1. SrSiTeO6 (P-6c2): MACE-MPA-0 (machine-learned potential) shear modulus (VRH average) 50.94 GPa, Young's modulus (Voigt–Reuss–Hill average) 132.2 GPa, elastic constant C11 250.0 GPa, elastic constant C12 106.6 GPa, elastic constant C13 42.23 GPa, elastic constant C33 152.1 GPa
2. ordered In0.8Al0.2Sb (I-4m2): PBEsol shear modulus (VRH average) 22.01 GPa, Young's modulus (Voigt–Reuss–Hill average) 56.70 GPa, elastic constant C11 78.30 GPa, elastic constant C12 21.28 GPa, elastic constant C13 34.59 GPa, elastic constant C33 63.56 GPa
3. MgCu2GeSe4 (I-42m): PBEsol shear modulus (VRH average) 22.87 GPa, Young's modulus (Voigt–Reuss–Hill average) 61.35 GPa, elastic constant C11 84.36 GPa, elastic constant C12 58.12 GPa, elastic constant C13 54.01 GPa, elastic constant C33 79.49 GPa
4. rutile GeO2 (P42/mnm): PBEsol shear modulus (VRH average) 132.6 GPa, Young's modulus (Voigt–Reuss–Hill average) 333.6 GPa, elastic constant C11 293.2 GPa, elastic constant C12 171.8 GPa, elastic constant C13 166.7 GPa, elastic constant C33 534.1 GPa [experimental value: shear modulus 150.9 GPa (rutile, 293 K, Hill average of single-crystal elastic constants, ultrasonic pulse), Young's modulus 378 GPa (tetragonal), C11 337.2 GPa (single crystal, ultrasonics), C12 188.2 GPa (rutile structure, 298 K), C13 187.4 GPa (single crystal, ultrasonics), C33 599.4 GPa (single crystal, ultrasonics)]
5. CaTiF6 (Fm-3m): PBEsol shear modulus (VRH average) 25.32 GPa, Young's modulus (Voigt–Reuss–Hill average) 67.01 GPa, elastic constant C11 164.5 GPa, elastic constant C12 12.47 GPa, elastic constant C44 9.46 GPa
6. CsKLi2ZrSe4 (P2): PET-OMAD-S (machine-learned potential) shear modulus (VRH average) 8.58 GPa, Young's modulus (Voigt–Reuss–Hill average) 21.59 GPa, highest phonon frequency at q = 0 for the cell used in the calculation 411.0 cm^-1, formation energy referenced to the C222 phases of Cs2Li2ZrSe4 and K2Li2ZrSe4 2.224 meV/atom, Poisson's ratio (Voigt–Reuss–Hill average) 0.258, isotropic aggregate VP 2.670 km/s
7. tetragonal ZrO2, under an applied pressure of 10 GPa: r²SCAN shear modulus (VRH average) 102.6 GPa, Young's modulus (Voigt–Reuss–Hill average) 269.7 GPa, elastic constant C11 441.6 GPa, elastic constant C12 266.3 GPa, elastic constant C13 100.4 GPa [experimental value: ZrO2 (baddeleyite, P21/c) at ambient pressure: shear modulus 97 GPa; ZrO2 (tetragonal, P42/nmc) at ambient pressure: Young's modulus 200 GPa (ceramic)]
8. Pb4Zn2S3Se3 (C2/m): MACE-MPA-0 (machine-learned potential) shear modulus (VRH average) 14.39 GPa, Young's modulus (Voigt–Reuss–Hill average) 37.00 GPa, Poisson's ratio (Voigt–Reuss–Hill average) 0.285, isotropic aggregate VP 2.711 km/s, transverse acoustic velocity vT in polycrystalline form 1.486 km/s, Debye temperature (elastic) 163.5 K
9. Mg2CdZnTeSe3 (Pmm2): PBEsol shear modulus (VRH average) 16.49 GPa, Young's modulus (Voigt–Reuss–Hill average) 44.48 GPa, highest phonon frequency at q = 0 for the cell used in the calculation 289.2 cm^-1, formation energy referenced to the Pmm2 phases of Mg2CdZnTe4 and Mg2CdZnSe4 6.496 meV/atom, Poisson's ratio (Voigt–Reuss–Hill average) 0.348, isotropic aggregate VP 3.963 km/s
10. In2AlPAs2 (Cm): PET-OMAD-S (machine-learned potential) shear modulus (VRH average) 29.25 GPa, Young's modulus (Voigt–Reuss–Hill average) 75.77 GPa, Poisson's ratio (Voigt–Reuss–Hill average) 0.295, Vickers hardness (empirical model) 4.416 GPa, isotropic aggregate VP 4.592 km/s, transverse acoustic velocity vT in polycrystalline form 2.475 km/s
11. Ga3BP4 (P-4m2): MACE-MPA-0+D3(BJ) (machine-learned potential) shear modulus (VRH average) 44.21 GPa, Young's modulus (Voigt–Reuss–Hill average) 114.8 GPa, elastic constant C11 153.6 GPa, elastic constant C12 41.04 GPa, elastic constant C13 79.46 GPa, elastic constant C33 153.2 GPa
12. TaV3P2 (I4mm): PET-OMat-S (machine-learned potential) shear modulus (VRH average) 75.29 GPa, Young's modulus (Voigt–Reuss–Hill average) 201.4 GPa, elastic constant C11 245.0 GPa, elastic constant C12 210.6 GPa, elastic constant C13 142.9 GPa, elastic constant C33 387.0 GPa